Simulation summary

Q: What does band alignment in G0W0 (on r2SCAN's bands) give for orthorhombic AlPSeZn(010) surface (Pmn21)?
A: The G0W0 ionization potential is 6.58 eV and the E_vac − E_CBM (G0W0, most stable face) is 3.34 eV.

Task: estimate the r2SCAN, Reuss's bound at 300 K result for trigonal CdO6Sb2 (P-31m).
Answer: r2SCAN-calculated K_Reuss at 300 K 109.7 GPa

Q: What does DFT-r2SCAN give for tetragonal ordered AlSb0.5P0.5 (P-4m2)?
A: The enthalpy of formation is -0.44 eV atom⁻¹.

Task: estimate the DFT-r2SCAN result for rhombohedral zinc indium gallium oxide (ZnInGaO4) (R3m).
Answer: density 6.40 g/cc, formation energy ΔEcp relative to the most competing phases 22 meV per atom and cohesive energy (E_coh) 4.46 eV atom⁻¹
In the lab, ZnInGaO4 (R-3m) shows a density of 6.1 g/cm³ (single crystal, epitaxial film, X-ray reflectivity).

Task: estimate the DFT-r2SCAN result for rhombohedral C26Mo26OV13 (R3) (spin polarisation off).
Answer: enthalpy of formation -0.28 eV atom⁻¹

Q: What does DFT-r2SCAN give for the (151) surface of orthorhombic scandium silicide (Sc5Si6) (Cmmm)?
A: The E_surf is 1.22 J/m^2.

Q: What does derived from HSE06, and from the study of doping limits (r2SCAN, against HSE06's band edges) give for orthorhombic InNOZn (Pca21)?
A: The Fermi energy range ΔEF between the two doping limits is 1.01 eV.

Q: What does DFT-r2SCAN give for orthorhombic intermetallic Tm2Ni2Pb (Cmmm)?
A: The enthalpy of formation is -0.56 eV atom⁻¹.

Q: What does DFT-r2SCAN give for the (211) surface of tetragonal zirconium zinc silicide (Zr4ZnSi) (P4/mcc)?
A: The work function Φ is 3.97 eV.

Q: What does DFT-r2SCAN give for a nickel interstitial defect in orthorhombic niobium iridium germanide (NbIrGe) (Pnma)?
A: The interstitial nickel binding energy is -2.58 eV, the effective volume of one added nickel atom is 15.0 Å^3 and the change in total magnetization of the cell upon insertion of one Ni atom is 0.00 μB.

Q: What does DFT-r2SCAN give for the (11-20) surface of Ca2YSbO6 (R-3) (on: anion)?
A: The E_ads(H) on an anion is -0.61 eV.

Q: What does DFT-r2SCAN give for a phosphorus interstitial defect in monoclinic platinum telluride (Pt5Te4) (P21/c)?
A: The effective volume of one added phosphorus atom is 18.2 Å^3 and the change in total magnetization of the cell upon insertion of one P atom is 0.00 μB.

Q: What does r2SCAN+D4 give for rhombohedral bismuth telluride (Bi10Te3) (R-3m)?
A: The calculated Eg is 0.00 eV.

Task: estimate the DFT-r2SCAN result for rhombohedral scandium hafnium nitride (ScHf5N6) (R-3m).
Answer: mean atomic volume 11.6 Å³/atom

Q: What does r2SCAN+rVV10 give for the (100) surface of Zr3Ge (P42/n)?
A: The work function Φ is 3.58 eV.

Q: What does DFT-r2SCAN give for orthorhombic intermetallic CaRhIn (Pnma)?
A: The B0 is 78 GPa.

Q: What does DFT-HSE06 give for orthorhombic strontium lead oxide (SrPbO3) (Pnma)?
A: The calculated Eg is 2.43 eV.
As measured, it has a band gap of 1.76 eV (optical).

Task: estimate the DFT-r2SCAN result for triclinic CdCs3Eu4Mo8O32 (P1).
Answer: mean atomic volume 16.3 Å³/atom

Q: What does DFT-r2SCAN give for tetragonal intermetallic Ta4W(210) surface (I4/m)?
A: The work function Φ is 4.53 eV.

Q: What does DFT-HSE06 give for triclinic Bi4Cu3O32TlW8 (P-1)?
A: The enthalpy of formation is -1.71 eV atom⁻¹.

Task: estimate the DFT-r2SCAN result for trigonal strontium zinc phosphide (SrZn2P2) (P-3m1).
Answer: density 4.55 g/cc, formation energy ΔEcp relative to the most competing phases -98 meV per atom and cohesive energy (E_coh) 3.14 eV atom⁻¹

Q: What does DFT-r2SCAN give for tetragonal Ag2BeSiTe4 (I-42m) (spin polarisation off)?
A: The enthalpy of formation is -0.14 eV atom⁻¹.

Q: What does DFT-r2SCAN give for ZrAl3-type Pd3Tl(114) surface (I4/mmm)?
A: The work function Φ is 4.67 eV.

Q: What does DFT-r2SCAN give for the (100) surface of triclinic barium iron oxide (Ba4Fe4O11) (P1) (remark: may be polar)?
A: The E_surf is 0.93 J/m^2.

Q: What does r2SCAN+rVV10 give for triclinic PtSe32Te7(001) surface (P1) (remark: perhaps lowered by a distortion)?
A: The E_surf is 0.27 J/m^2.

Q: What does DFT-r2SCAN give for tetragonal Ga2MgN4Si(110) surface (I-42m) (remark: from the mean of two faces 0.9 eV apart)?
A: The semilocal electron affinity χ = E_vac − EC is 2.77 eV and the semilocal IP is 6.08 eV.

Task: estimate the r2SCAN+rVV10 result for trigonal intermetallic Pt2Al3(01-11) surface (P-3m1).
Answer: E_surf 1.57 J/m^2

Task: estimate the DFT-r2SCAN result for the (116) surface of tetragonal hafnium nickel silicide (HfNi2Si2) (I4/mmm) (spin polarisation off).
Answer: E_surf 2.02 J/m^2

Q: What does r2SCAN+rVV10 give for the (101) surface of orthorhombic strontium tungsten oxide (Sr2WO5) (Pnma) (remark: the crystal distorts in a learned potential)?
A: The semilocal electron affinity χ = E_vac − EC is 2.20 eV and the semilocal IP is 5.54 eV.

Task: estimate the r2SCAN+rVV10 result for In2SbTe3 (Immm).
Answer: density 6.66 g/cc, formation energy ΔEcp relative to the most competing phases 88 meV per atom, cohesive energy (E_coh) 2.86 eV atom⁻¹ and DOS(EF) 0.47 per eV per atom

Q: What does r2SCAN+U with 4 eV on V give for calcite-type BO3V (element: O, u: V 4)?
A: The surface oxygen vacancy formation energy is 3.66 eV.

Task: estimate the DFT-r2SCAN result for the (111) surface of Sc6Pd7Al16 (Fm-3m).
Answer: E_surf 1.45 J/m^2